First-principles data

1. wurtzite MgS (#186): r²SCAN+rVV10 volume per atom 22.5 Å³/atom [expt.: MgS (Fm-3m): volume 17.61 Å³/atom (diffraction)]
2. orthorhombic NbON (#61): a fit to the RPA's screening (on r²SCAN's bands) inverse screening length μ 1.47 Å⁻¹
3. Ru2TiSi (Fm-3m): r²SCAN density ρ 8.72 g/cm³, energy of cohesion 6.45 eV atom⁻¹
4. Tl9BiTe6 (I4/m): r²SCAN+rVV10 magnetization M 0.00 μ_B/atom
5. Cu6HfWTe8 (F-43m): HSE volume per atom 27.3 Å³/atom
6. orthorhombic CoMn₂N₃ (#44): r²SCAN mean imaginary relative permittivity ε″ due to interband transitions in the 800–2500 nm range 23.5, volume-normalized absorption cross-section of a small spherical particle in water, averaged over λ = 700–1350 nm 7.4 μm² per μm³, volume-normalized absorption cross-section of a small spherical particle in water, averaged over λ = 400–700 nm 16.6 μm² per μm³
7. rhombohedral LuBiO₃(0001) surface (#148): r²SCAN surface energy σ 0.20 J/m^2
8. trigonal Tl₂Sb₃AsO₁₂ (#149): r²SCAN+rVV10 shear modulus 44 GPa, tensile modulus 117 GPa
9. tetragonal Al₄GeO₈ (#115), temperature: 300: Boltzmann equation in r²SCAN lattice thermal conductivity (κxx + κyy + κzz)/3 at 300 K (r2SCAN, BTE) 32.78 W m-1 K-1, lowest directional κL at 300 K (r2SCAN) 31.3 W m-1 K-1, highest-to-lowest directional ratio of lattice thermal conductivity κl at 300 K obtained by solving the BTE with r2SCAN force constants 1.07, average relative linewidth ⟨Γ/ω⟩ at 300 K from the r2SCAN phonon Boltzmann equation 0.63 %, fraction of the phonon thermal conductivity carried by interband tunneling at 300 K (r2SCAN BTE) 1.04 %
10. rhombohedral MgNi₃O₇ (#148): r²SCAN+U shear modulus 35 GPa, tensile modulus 95 GPa
11. Cu2HfTe3 (C2/m), temperature: 600, bands: hse06, carriers: holes, doping: 19: perturbation theory (r²SCAN) electronic relative permittivity εel provided to AMSET 14.6
12. orthorhombic Zn₃TeSe₂ (#44): r²SCAN density ρ 5.42 g/cm³, formation energy ΔEcp relative to the most competing phases 16 meV per atom, energy of cohesion 2.70 eV atom⁻¹